First-principles data

Ag3Sn (Pm-3m) | PET-OMAD-S (machine-learned potential) | volume: 18.2 Å³ per atom [experimental value: Ag3Sn (Pmmn): volume 18.49 Å³/atom (diffraction)]
HfPtS4 (P2/m), uniaxial [001] strain of -1.6% | PBE+D3(BJ) | volume: 19.6 Å³ per atom
MoReS4 (P-3m1), under 4 GPa | PBE+D3(BJ) | volume: 16.0 Å³ per atom
As7Mn3Ni9Tb2 (P-6) | PBE | volume: 14.2 Å³ per atom
In4GaSb3As2 (Imm2) | PBE | volume: 32.6 Å³ per atom
titanium(III) nitride (P63/mmc), uniaxial [11-20] strain of +1% | GFN1-xTB (tight binding) | volume: 9.9 Å³ per atom [experimental value: unstrained TiN (Fm-3m): volume 9.51 Å³/atom (diffraction)]
BaHf2O6Sn (Pmm2) | LDA | volume: 13.8 Å³ per atom
Ta4W3 (R3m) | EAM (force field) (remark: doubtful: it relaxed to a cell whose proportions differ from the given one's by over 8%) | volume: 17.6 Å³ per atom
MnSi2Ti (P21), uniaxial [001] strain of +1% | PBEsol | volume: 12.9 Å³ per atom
AlGaN2 (R3m) | PBE | volume: 11.2 Å³ per atom
lutetium orthotantalate (P-4m2), under 6 GPa | PET-OMAD-S (machine-learned potential) | volume: 10.5 Å³ per atom [experimental value: LuTaO4 (P2/c) at ambient pressure: volume 11.92 Å³/atom (diffraction)]
Hf4Co7Ge6 (Im-3m) | PET-OMat-S (machine-learned potential) | volume: 14.2 Å³ per atom
IrCoNi2Si4 (Pm), +2.4% biaxial strain in the (001) plane | GFN1-xTB (tight binding) (remark: doubtful: it relaxed to a cell whose proportions differ from the given one's by over 8%) | volume: 14.1 Å³ per atom
Nb2O8RuW (Cmm2) | PET-OMat-S (machine-learned potential) | volume: 11.9 Å³ per atom
CuGaOSe (R3m), under 6 GPa | WC | volume: 15.4 Å³ per atom
Mo3Ir (Pm-3n), -1.2% biaxial strain in the (001) plane | MACE-MPA-0 (machine-learned potential) | volume: 15.0 Å³ per atom